PBE predicts that ordered Sn₀.₂₅Si₀.₂₅Ge₀.₅ (space group Pmm2, No. 25) has a calculated band gap of 0.00 eV.
PBEsol gives MgZn₂O₃ (space group P3m1, No. 156) (P3m1 ordering, 17% unlike pairs) a calculated band gap of 1.15 eV. Experimentally, MgZn2O3 (alloy, P63mc) has a band gap of 3.99 eV (film, optical transmission).
r2SCAN predicts that Y₃Sc₂GaN₆ (space group P2/m, No. 10) has a calculated band gap of 0.81 eV.
LAK predicts that NiAg3 (space group P4/mmm) (-1% uniaxial strain along [110]) (remark: doubtful) has a density of states within about 0.2 eV of the Fermi level of 0.490 states/eV per atom.
PBE+U predicts that ScCu2InO4 (space group C2/m) (remark: doubtful) has a hole mass (harmonic mean over directions) of 3.279 m_e.
LDA predicts that SrPbTi₂O₆ (space group P4/mmm, No. 123) (biaxially strained by +1% in the (001) plane) has an electron effective mass of 0.59 m_e.
PBE gives ZnCdSn₂O₆ (space group R3, No. 146) a hole mass (harmonic mean over directions) of 2.622 m_e.
PBEsol gives a 2D sheet of La₂GeBr₂ (+0.8% in-plane biaxial strain) an energy relative to the unstrained cell of 0.890 meV/atom and a mean in-plane stress, positive in tension of 0.587 N/m.